Q: What does r2SCAN give for Y(SeO3)F (P21/m)?
A: The highest mode slope is 3.5 cm-1/GPa, the highest mode Gruneisen parameter is 0.23 and the bulk modulus is 56 GPa.

Q: What does r2SCAN give for lutetium aluminum garnet (Lu3Al5O12)?
A: The highest mode slope is 4.7 cm-1/GPa, the highest mode Gruneisen parameter is 1.04, the least Gruneisen parameter of modes from 50 cm-1 is 0.62 and the bulk modulus is 194 GPa.
As measured, Lu3Al5O12 (Ia-3d) has a bulk modulus of 189 GPa (single crystal, from single-crystal elastic constants).

Task: estimate the r2SCAN result for ScRu2 (P63/mmc).
Answer: highest mode slope 3.4 cm-1/GPa, highest mode Gruneisen parameter 2.32, least Gruneisen parameter of modes from 50 cm-1 -0.5 and bulk modulus 205 GPa

Q: What does r2SCAN give for Co1 Fe8 (I4/mmm)?
A: The highest mode slope is 2.6 cm-1/GPa, the highest mode Gruneisen parameter is 1.63, the least Gruneisen parameter of modes from 50 cm-1 is 1.4 and the bulk modulus is 182 GPa.

Q: What does r2SCAN give for Co1 Ni1 Si4 (P4/mmm)?
A: The highest mode slope is 4.0 cm-1/GPa, the highest mode Gruneisen parameter is 1.71, the least Gruneisen parameter of modes from 50 cm-1 is 1.46 and the bulk modulus is 188 GPa.

Task: estimate the r²SCAN+rVV10 result for Au3 Cs1 Se2 (P-3m1).
Answer: highest mode slope 3.5 cm-1/GPa, highest mode Gruneisen parameter 0.27, least Gruneisen parameter of modes from 50 cm-1 0.05 and bulk modulus 18 GPa

Task: estimate the r²SCAN+rVV10 result for Ag2 Be1 Si1 Te4 (I-4).
Answer: highest mode slope 14.7 cm-1/GPa, highest mode Gruneisen parameter 1.76, least Gruneisen parameter of modes from 50 cm-1 0.5 and bulk modulus 53 GPa

Q: What does r2SCAN give for Sc2WO6 (P42/mnm)?
A: The highest mode slope is 4.7 cm-1/GPa, the highest mode Gruneisen parameter is 1.09, the least Gruneisen parameter of modes from 50 cm-1 is -6.4 and the bulk modulus is 199 GPa.